Calculations on SnSi2Ge3 [P3m1, no. 156] (under uniaxial strain of +2.4% in the [1-100] direction, other dimensions fixed) with GFN1-xTB (tight binding) yield an energy relative to the unstrained cell of 4.774 meV/atom and a uniaxial stress, positive in tension of 2.505 GPa.

With DFT-PBEsol, we obtain for Sr4MoFe3O12 [P4/mmm] a lattice constant a of 5.473 Å, a lattice constant c of 7.681 Å, a density of 5.816 g/cm³ and a mean distance to the nearest neighbour of 2.062 Å.

Calculations on La2FeScO6 [P4/mmm] with DFT-PBE yield a magnetic moment of 0.25 μB per atom.

Calculations on rutile TiO2 [P42/mnm, no. 136] (+1% biaxial (001) strain at constant perpendicular cell length) with DFT-PBEsol (remark: without LO-TO splitting) yield a highest zone-center phonon of 772 cm⁻¹. In experiments on unstrained TiO2 (rutile, P42/mnm), the highest zone-centre phonon is 826 cm⁻¹ (B2g, highest Raman-active mode).

With DFT-PBE, we obtain for thortveitite-type Y2Si2O7 (uniaxial [001] strain of -0.5%) a calculated smallest direct gap of 4.867 eV.

Calculations on Zr2TiNiSi4 [Pm, no. 6] (under biaxial strain of -2% in the (010) plane) with DFT-PBEsol yield a lattice constant a of 4.957 Å, a lattice constant b of 3.737 Å, a lattice constant c of 6.691 Å, a density of 5.466 g/cm³, a mean distance to the nearest neighbour of 2.420 Å and a shortest distance from Ti to its first shell of neighbours of 2.518 Å.

With HSE06@PBE, we obtain for hexagonal LiO (uniaxial [11-20] strain of +1.6%) a calculated band gap of 4.23 eV. As measured, unstrained LiO (P63/mmc) has an optical gap of 3.0 eV (powder, 295 K, UV/Vis diffuse reflectance).

With HSE06@PBE, we obtain for InGaS2 [P63mc] a calculated smallest direct gap of 1.765 eV.